Calculated properties

Formula	Space group	observed	Functional	V/N [Å^3/atom]
intermetallic CuAl	Pm-3m	CuAl (C2/m): volume = 14.03 Å³/atom (diffraction)	r²SCAN	12.9
intermetallic Sc4Au3	R-3m	-	SevenNet-l3i5 (machine-learned potential)	21.6
CuInS2	C2/m	CuInS2 (I-42d): volume = 21.20 Å³/atom (diffraction)	r²SCAN	22.8
Sc2Cl2I3Br	P1	-	rVV10	34.0